DFT-PBEsol gives AuCu2Sn (P3m1) (remark: without LO-TO splitting) a top zone-centre optical mode of 223 cm-1. DFT-PBEsol predicts that AuGeAs2 (C2/m) (+3% biaxial strain in the (100) plane) (remark: without LO-TO splitting) has a top zone-centre optical mode of 224 cm-1. WC predicts that Mg2SeTe (P4/mmm) (remark: without LO-TO splitting) has a top zone-centre optical mode of 251 cm-1. DFT-PBEsol predicts that AgCu8 (I4/mmm) (+1.6% biaxial strain in the (001) plane) (remark: without LO-TO splitting) has a top zone-centre optical mode of 255 cm-1. PET-OMat-S (machine-learned potential) gives SnSe2 (I-42d) (-4.5% uniaxial strain along [110]) (remark: without LO-TO splitting) a top zone-centre optical mode of 231 cm-1. DFT-HSE06 gives wurtzite CdTe (+1% uniaxial strain along [0001]) (remark: without LO-TO splitting) a top zone-centre optical mode of 138 cm-1. In experiments on unstrained CdTe (F-43m), the highest zone-centre phonon is 141 cm⁻¹ (Raman scattering). DFT-PBEsol predicts that Rb3InP2 (Ibam) (remark: without LO-TO splitting) has a top zone-centre optical mode of 264 cm-1. DFT-PBEsol gives In7As6Sb (R3m) (remark: without LO-TO splitting) a top zone-centre optical mode of 220 cm-1. DFT-r2SCAN predicts that Al3P2As (Imm2) (at 3 GPa) (remark: without LO-TO splitting) has a top zone-centre optical mode of 457 cm-1. DFT-r2SCAN predicts that AsNO (Cc) (remark: without LO-TO splitting) has a top zone-centre optical mode of 1010 cm-1. MACE-MPA-0 (machine-learned potential) gives Sc2MgO4 (R3m) (remark: without LO-TO splitting) a top zone-centre optical mode of 584 cm-1. MACE-MPA-0+D3(BJ) (machine-learned potential) predicts that CsPdO6Cl (P312) (remark: without LO-TO splitting) has a top zone-centre optical mode of 619 cm-1. DFT-PBEsol gives Na2CdSnSTe3 (Cm) (on the lattice of Na2ZnSnSTe3) (remark: without LO-TO splitting) a top zone-centre optical mode of 320 cm-1. DFT-r2SCAN predicts that CaAgBi (P6_3mc) (remark: without LO-TO splitting) has a top zone-centre optical mode of 203 cm-1. DFT-PBEsol gives B2Al4P5As (P3m1) (+0.75% biaxial strain in the (0001) plane) (remark: without LO-TO splitting) a top zone-centre optical mode of 705 cm-1. DFT-r2SCAN predicts that Mg2PH (R-3m) (remark: without LO-TO splitting) has a top zone-centre optical mode of 783 cm-1.